GGA-PBEsol predicts that Mg<sub>4</sub>SeTe<sub>3</sub> [P-4m2] has a calculated largest gap near E<sub>F</sub> of 2.105 eV and a calculated HOMO-LUMO gap of 2.105 eV.
GGA-PBEsol gives N substituting for O (next to 1 Ta) in Ba2ScTaO6 [P4/mmm] (1 in 24) (remark: doubtful: the moment doesn't fit the electron count, so bands are partly filled on this k-mesh) a calculated largest gap near E<sub>F</sub> of 1.139 eV and a calculated HOMO-LUMO gap of 0.000 eV. Measurements on undoped Ba2ScTaO6 (Fm-3m) find a band gap of 4.66 eV (powder, diffuse reflectance).
PBE+D3(BJ) predicts that a neutral Sn-site vacancy (site 1 of 3) in Sn<sub>3</sub>S<sub>5</sub>Se [P3m1] (36-atom cell) has a calculated largest gap near E<sub>F</sub> of 0.691 eV and a calculated HOMO-LUMO gap of 0.691 eV.
HSE gives K<sub>2</sub>As<sub>2</sub>SnS<sub>6</sub> [P-3] a calculated largest gap near E<sub>F</sub> of 1.875 eV and a calculated HOMO-LUMO gap of 1.875 eV. When it is measured, the optical gap is 1.89 eV (at an unstated temperature, by diffuse reflectance, on a powder).
GGA-PBEsol gives N replacing O in zincblende zinc monoxide (6.25% N) a calculated largest gap near E<sub>F</sub> of 0.526 eV and a calculated HOMO-LUMO gap of 0.000 eV. In the lab, undoped ZnO (zinc blende, F-43m) shows a band gap of 3.27 eV.
GGA-PBEsol gives Ge<sub>3</sub>Si<sub>11</sub> [R3m] a calculated largest gap near E<sub>F</sub> of 0.432 eV and a calculated HOMO-LUMO gap of 0.432 eV.
rev-vdW-DF2 predicts that Sb replacing Ti in titanium(IV) oxide (TiO<sub>2</sub>) [Imma] (under +3% of biaxial strain in the (100) plane, 1 in 10) has a calculated largest gap near E<sub>F</sub> of 2.495 eV and a calculated HOMO-LUMO gap of 0.000 eV. As measured, undoped TiO2 (anatase, I41/amd) has a band gap of 3.3 eV (approximate value).
B3LYP gives Pd replacing Cu in Ga<sub>2</sub>AgCuSe<sub>4</sub> [I-4] (1 in 4) a calculated largest gap near E<sub>F</sub> of 1.281 eV, a calculated HOMO-LUMO gap of 1.281 eV, a net spin magnetic moment per cell of 1 μ_B and a highest spin moment of any atom of 0.579 μ_B.
GGA-PBE gives ZnCdSeTe [P1] a calculated largest gap near E<sub>F</sub> of 0.201 eV and a calculated HOMO-LUMO gap of 0.201 eV.
HSE06@PBE gives ZrHf<sub>2</sub>Se<sub>6</sub> [P-3m1] a calculated largest gap near E<sub>F</sub> of 0.927 eV and a calculated HOMO-LUMO gap of 0.927 eV.
GGA-PBEsol gives Nb<sub>2</sub>Ta<sub>2</sub>Sr<sub>2</sub>Ba<sub>3</sub>O<sub>15</sub> [P3m1] a calculated largest gap near E<sub>F</sub> of 3.127 eV and a calculated HOMO-LUMO gap of 3.127 eV.
LDA predicts that Cd replacing Ga (site 2 of 3) in AlGa<sub>3</sub>In<sub>2</sub>N<sub>6</sub> [P3m1] (16.7% Cd) has a calculated largest gap near E<sub>F</sub> of 0.274 eV and a calculated HOMO-LUMO gap of 0.000 eV.
mBJ predicts that Sb replacing S (next to 4 Zn) in Zn<sub>3</sub>HgS<sub>2</sub>Se<sub>2</sub> [Amm2] (12.5% Sb) has a calculated largest gap near E<sub>F</sub> of 1.333 eV and a calculated HOMO-LUMO gap of 0.016 eV.
GGA-PBEsol gives a neutral Sn-site vacancy in Sn<sub>3</sub>TiS<sub>7</sub>Te [R3m] (24-atom cell) a calculated largest gap near E<sub>F</sub> of 0.256 eV and a calculated HOMO-LUMO gap of 0.000 eV.
LDA gives a neutral Tl-site vacancy in GaTlZnO<sub>4</sub> [R3m] (28-atom cell) a calculated largest gap near E<sub>F</sub> of 0.684 eV and a calculated HOMO-LUMO gap of 0.000 eV.
HSE06@PBE gives tin dibromide (SnBr<sub>2</sub>) [Pnma] a calculated largest gap near E<sub>F</sub> of 3.086 eV and a calculated HOMO-LUMO gap of 3.086 eV. In experiments on SnBr2 (Pnma), the band gap is 3.4 eV.